crystal; symmetry; case; experiment; theory; remark; calculated E_gap [eV]
boron nitride; F-43m; +3% biaxial strain in the (111) plane; unstrained BN (cubic (zincblende), F-43m): band gap = 6.0 eV (indirect); B3LYP; -; 6.39
magnesium cobaltite; Fd-3m; started as Fd-3m; -; r²SCAN0; -; 5.54
CuAu-ordered GaP0.5As0.5; -; -0.5% biaxial strain in the (001) plane; unstrained GaP0.5As0.5 (alloy, F-43m): band gap = 2.0 eV (300 K); GW (G0W0 from PBE); -; 1.34
C2NbSc; R-3m; -3% biaxial strain in the (11-20) plane, other dimensions held; -; PBEsol; -; 0.00
FeNa2O3; Cmc21; +1% biaxial strain in the (001) plane, other dimensions held; -; PBE0; doubtful: the step to a band edge, which was taken from another method's bands, may not hold here; 2.87
Cu2O2Sr; I41/amd; +1% biaxial strain in the (110) plane; unstrained Cu2O2Sr (I41/amd): band gap = 3.3 eV (298 K); PBE; -; 1.71
TiMoN2; P-6m2; -; -; r2SCAN; -; 0.00
MgPd6Au; P4/mmm; -; -; r2SCAN; -; 0.00
ordered Ga0.5Al0.5As0.25P0.75; Fmm2; +1% uniaxial strain along [010]; -; HSE06@PBE; -; 2.11
Cd4Mg3SeTe6; Cm; +2% biaxial strain in the (001) plane; -; PBEsol+D3; -; 1.33
strontium metaplumbate; Cmcm; -; SrPbO3 (Pnma): band gap = 1.76 eV (optical); PBE0@PBE; -; 2.63
2H-tungsten(IV) telluride; -; +2.4% biaxial strain in the (0001) plane, other dimensions held; WTe2 (Pmn21): band gap = 0.07 eV (nanostructure, 1 layer, micro-focus laser ARPES at 30-40 K); HSE06@PBE; -; 1.05
N6Nb3Ti2V; P3m1; +3% biaxial strain in the (0001) plane, other dimensions held; -; PBEsol; -; 0.00
indium zinc sulfide; Fd-3m; on the lattice of NiIn2S4; unstrained ZnIn2S4 (spinel, Fd-3m): band gap = 2.4 eV (80 K, photoluminescence and resonant Raman); PBEsol; -; 1.61
La2PdNiSi4; Amm2; -; -; PBEsol; -; 0.00
Ge7C; P3m1; -0.8% biaxial strain in the (0001) plane; -; PBE; -; 0.00
Cu3Ni3Sn2; Pm; -3% uniaxial strain along [100]; -; WC; -; 0.00
Al2N3Sc; Immm; on the lattice of GaAl2N3; -; HSE06; -; 2.48
CoPd3Se2Te2; P3m1; -; -; PBEsol; -; 0.00
GeSi2O6; C2; +2% biaxial strain in the (001) plane; -; PBE; -; 4.73
ordered CoGe0.5Si0.5; Pmma; on the lattice of Pt2GeSi; -; PBE; -; 0.00
BeGeP4SnZn; I-4; +2.25% shear strain between [001] and [110]; -; HSE06@PBE; -; 1.68
Na3VO4; I-42m; -; -; GW (G0W0 from PBE); -; 6.24
CoMnPt2; Pmmm; -; -; r2SCAN; -; 0.00